Simulation summary

We ran HSE06@PBE on ordered Hf0.5Zr0.5O2 [P-4m2, no. 115] and found that its calculated Eg (direct) is 6.333 eV. When rhombohedral BFO [R3c, no. 161] (under uniaxial strain of +1% in the [0001] direction) is calculated with r²SCAN (remark: not the ground state), the largest atomic spin magnetic moment is 4.127 μB, the strain energy per atom is 0.377 meV/atom and the uniaxial stress σ (positive in tension) is 1.239 GPa. In the lab, unstrained BiFeO3 (rhombohedrally distorted perovskite, R3c) shows an ordered moment of 4.11 μB (single crystal, for Fe). When SrTi2HfO6 [R32] is calculated with optB88-vdW, the N(E) within ~0.2 eV of EF is 0.417 states/eV per atom, the degree of spin polarisation around EF is 48.01 % and the largest atomic spin magnetic moment is 0.651 μB. We ran RPBE on ordered Mg0.5Zn0.25Cd0.25O [P-4m2, no. 115] (under uniaxial strain of -2% in the [110] direction) and found that its mean atomic volume is 13.7 A^3/atom. When ordered In0.5Ga0.5As0.5Sb0.5 [Pmm2, no. 25] is calculated with PBEsol, the mean atomic volume is 28.3 A^3/atom. We ran PBE on BiNbTe4 [P21/m, no. 11] (remark: doubtful: it includes the strain energy of another functional's geometry) and found that its E_form is -0.17 eV atom⁻¹. We ran PBE on ordered Ta0.5Nb0.5C [P-6m2, no. 187] (-0.8% (0001) biaxial strain) and found that its calculated electronic band gap is 0.00 eV. When ZrCrN2 [P-3m1] is calculated with SevenNet-l3i5 (machine-learned potential) (remark: not the ground state), the compression modulus is 180 GPa. When ordered Ge0.5Si0.5SSe [C2, no. 5] (under uniaxial strain of +0.5% in the [001] direction) is calculated with PET-OMat-S (machine-learned potential), the strain energy per atom is 0.050 meV/atom and the uniaxial stress σ (positive in tension) is 0.128 GPa. When MgHfO3 (magnesium hafnate) [Cm, no. 8] (lattice parameters set to CdHfO3 values) is calculated with LDA, the CBM effective mass is 0.41 m0. When orthorhombic gadolinium scandate (-1% (001) biaxial strain) is calculated with PBE, the calculated electronic band gap is 3.18 eV. We ran MS2 on a 2D sheet of SnS (tin(II) sulfide) (remark: doubtful) and found that its directional harmonic mean hole mass ⟨1/mh*⟩⁻¹ is 0.266 m0. When rutile GeO2 [P42/mnm] (-3% biaxial strain in the (001) plane, other dimensions held) is calculated with PBE, the directional harmonic mean hole mass ⟨1/mh*⟩⁻¹ is 1.271 m0, the strain energy per atom is 26.10 meV/atom and the average in-plane stress (tensile positive) is -15.11 GPa. When YLuAl2O6 [P-3m1, no. 164] is calculated with mBJ, the calculated electronic band gap is 5.40 eV. When corundum-type indium sesquioxide [R-3c, no. 167] is calculated with vdW-DF-cx, the calculated Eg (direct) is 1.259 eV. Experimentally, In2O3 (Ia-3) has a band gap of 2.6 eV. When CuIn2SnO6 [P-6m2, no. 187] (+1% (0001) biaxial strain) is calculated with PBEsol, the calculated electronic band gap is 0.00 eV. When Zr2CN [P4/mmm, no. 123] (under uniaxial strain of +1.5% in the [001] direction) is calculated with PBEsol, the N(E) within ~0.2 eV of EF is 0.254 states/eV per atom, the mean Fermi speed is 7.939 10⁵ m/s, the strain energy per atom is 3.955 meV/atom and the uniaxial stress σ (positive in tension) is 6.962 GPa. We ran PBE on Ag5CuSn2 [Pmm2, no. 25] (-2% (010) biaxial strain) and found that its maximum first-shell Cu–neighbour separation r_max is 3.055 Å and its (010) out-of-plane strain is 2.701 %. We ran PBE on CoZnTe2 [R-3m, no. 166] and found that its lowest zone-center optical phonon frequency (negative if imaginary) is 64.01 cm-1. When ordered Mn3Ga0.5Al0.5 [Cmmm, no. 65] is calculated with PBEsol, the E_form is -0.10 eV atom⁻¹. We ran PBE on B1 cadmium selenide (remark: doubtful) and found that its N(E) within ~0.2 eV of EF is 0.182 states/eV per atom. We ran HSE06@PBE on ZnTe (zinc telluride) and found that its calculated electronic band gap is 2.08 eV. Experimentally, ZnTe (F-43m) has a band gap of 2.26 eV (bulk). When L12 TiCo3 [Pm-3m, no. 221] is calculated with r²SCAN (remark: doubtful), the net spin moment is 0.69 μB per atom. We ran PBEsol on AgVO3 (silver metavanadate) [Fd-3m, no. 227] (lattice parameters set to AgSbO3 values) and found that its calculated electronic band gap is 0.51 eV.